Mg<sub>5</sub>Sc<sub>3</sub> (I4/mmm), neutral missing Sc atom (14-fold site), calculated in a cell of 32 atoms / SCAN / electronic density of states near the Fermi level (within about 0.4 eV) 0.807 states/eV per atom
RuCoNi<sub>2</sub>Si<sub>8</sub> (I4/mmm) / HISS / electronic density of states near the Fermi level (within about 0.4 eV) 0.195 states/eV per atom
monoclinic 1T'-tungsten ditelluride, sheet, 1-layer / r2SCAN+D3(BJ) / vacuum work function 4.6 eV [expt.: WTe2 (Pmn21): work function = 4.9 eV ((001) face, laser ARPES)]
InTe (Fm-3m), Pt substituting for In, 1 in 16 / vdW-DF3-opt2 / electronic density of states near the Fermi level (within about 0.4 eV) 0.435 states/eV per atom